Computed values

Within DFT-HSE06, the monoclinic KLiMgO2 (110) surface (C2/m, no. 12) (t_film = 9.5 Å) is found to have a calculated smallest direct gap of 3.205 eV. Within HISS, the (010) surface of CdGa4Bi4S (R3m) (8.9 Å film) is found to have a calculated smallest direct gap of 1.149 eV. Within mTASK, an isolated sheet of monoclinic AsS2 (C2, no. 5) (layer count 3) is found to have a calculated smallest direct gap of 3.374 eV. A (100) surface slab of YAl3O6 (about 10 Å thick, orientation given in the ordered crystal's axes, with indium in place of the outermost aluminum) was studied in DFT-PBEsol (remark: doubtful: the cells may differ in a second way, such as a distortion that only some of them made, so their differences needn't come from the stated change), where its calculated smallest direct gap equals 1.661 eV. Experiment gives BaCu2Se2 (Pnma) a band gap of 1.63 eV (diffuse reflectance). trigonal BaCu2Se2 (P-3m1, no. 164) was studied in HISS+SOC, where its calculated smallest direct gap equals 2.039 eV. the monoclinic BaAgBiSe3 (010) surface (P21/m, no. 11) (t_film = 6.4 Å) was studied in DFT-PBEsol, where its calculated smallest direct gap equals 1.017 eV. orthorhombic PbSn2Te3 (Immm, no. 71) was studied in HSEsol+SOC (remark: doubtful: the gap is so narrow that the bands may be crossed or inverted), where its calculated smallest direct gap equals 0.047 eV. Within DFT-r2SCAN, the monoclinic AuInTe2 (100) surface (P21, no. 4) (t_film = 6.8 Å) is found to have a calculated smallest direct gap of 1.421 eV.